Task: estimate the DFT-r2SCAN result for CaCuSb (P6_3/mmc, No. 194).
Answer: density ρ 5.340 g/cm³, nearest-neighbor distance averaged over all atoms 2.801 Å, a 4.432 Å, unit cell dimension c 8.240 Å and average of the 3 shortest interatomic distances from the Sb site 2.559 Å
When CaCuSb (P63/mmc) is measured, a = 4.451, c = 8.146 Å (diffraction).